MnCo$_2$Ni$_9$ (P4/mmm), P = 4 GPa / PBEsol+DMFT / computed band gap: 0.0 eV
AuInTe2 (I-42d) / DFT (r2SCAN) / energy of formation: -0.3 eV/atom
TiW$_2$Al$_2$ (P4/mbm) / optB88-vdW / density of states within about 0.2 eV of the Fermi level: 0.378 states/eV per atom
Ba$_2$Sc$_2$O$_5$ (Pbam) / hybrid DFT (HSE06) / onset of strong absorption (10 per μm): 5.952 eV / reflectance at 589 nm: 10.37 % / refractive index at 589 nm: 1.950 / extinction coefficient at 589 nm: 0.000 / refractive index at 193 nm: 2.604 / extinction coefficient at 193 nm: 0.293
MoFe$_7$ (P$\bar{6}$m2) / DFT (PBEsol) (remark: doubtful) / net moment: 0.1 μB/atom
PuIn$_3$ (P4/mmm) / DFT (PBEsol) (remark: not the ground state) / density of states within about 0.4 eV of the Fermi level: 2.017 states/eV per atom / largest spin moment on one atom: 5.129 μB
aluminum antimonide (Cmcm) / SG4 / computed band gap: 0.0 eV; vs measured: AlSb (F-43m): band gap 1.6 eV
Be$_5$Fe (F$\bar{4}$3m), spins antiparallel between neighbouring (001) planes / DFT (PBEsol) / net moment: 0.0 μB/atom